{"formula": "wurtzite CuI", "sg": "P6₃mc", "observed": "volume 28.51 Å³/atom (diffraction)", "xc": "PBE+D3(BJ)", "volume [Å^3/atom]": 27}
{"formula": "LiAsCr4O8", "sg": "Imm2", "xc": "SevenNet-0 (machine-learned potential)", "remark": "doubtful", "Hill-averaged shear modulus GH [GPa]": 20.21, "Hill Young's modulus EH [GPa]": 57.77, "Poisson's ratio (Voigt–Reuss–Hill average)": 0.429, "aggregate compressional wave velocity VP [km s⁻¹]": 6.018, "isotropic aggregate VS [km s⁻¹]": 2.124, "Debye temperature from elastic constants [K]": 322.6}
{"formula": "CdMgSSe", "sg": "R3m", "xc": "PBEsol", "electron effective mass [m_e]": 0.16}
{"formula": "Hf₃P₂S₃", "sg": "P-62m", "case": "-3% biaxial strain parallel to (0001)", "xc": "PET-MAD-S 1.6 (machine-learned potential)", "E(ε) − E(0) [meV per atom]": 42.88, "average of the two in-plane principal stresses (tension taken as positive) [GPa]": -12.61}
{"formula": "PtW₃", "sg": "Cmmm", "case": "pressurized to 4.5 GPa", "xc": "r2SCAN+rVV10", "theoretical band gap [eV]": 0.0}
{"formula": "Co₂MoB₄", "sg": "Immm", "case": "+3% biaxial strain parallel to (010)", "observed": "Co2MoB4 (Immm): a = 3.018, b = 3.079, c = 12.57 Å (diffraction, on the paper's own axes)", "xc": "PBEsol", "a-axis lattice constant [Å]": 3.097, "cell length b [Å]": 2.969, "unit cell dimension c [Å]": 12.73, "crystal density [g/cc]": 7.291, "mean nearest-neighbor separation [Å]": 1.969, "minimum first-shell distance around B [Å]": 1.836}
{"formula": "Cu3CS", "sg": "Amm2", "xc": "PBE", "theoretical band gap [eV]": 0.0}
{"formula": "LaLiTi2O6", "sg": "P4/mmm", "xc": "MACE-MPA-0 (machine-learned potential)", "E_form [eV per atom]": -3.2}
{"formula": "CuMgP", "sg": "Pnma", "case": "under +1.5% shear between [100] and [001]", "xc": "LDA", "E(ε) − E(0) [meV per atom]": 0.628, "shear stress [GPa]": 0.943}
{"formula": "TiSi₂C₃", "sg": "P3m1", "case": "pressurized to 15 GPa", "xc": "PET-MAD-S 1.6 (machine-learned potential)", "volume [Å^3/atom]": 10}
{"formula": "tetragonal MoSrO₄", "observed": "volume 14.64 Å³/atom (298 K, diffraction)", "xc": "r2SCAN+rVV10", "volume [Å^3/atom]": 14}
{"formula": "ordered W₀.₄Mo₀.₆N", "sg": "P-6m2", "case": "+1.6% biaxial strain parallel to (0001)", "xc": "PBEsol", "remark": "doubtful", "DOS near EF (about ±0.2 eV) [states/eV per atom]": 0.589, "E(ε) − E(0) [meV per atom]": 10.42}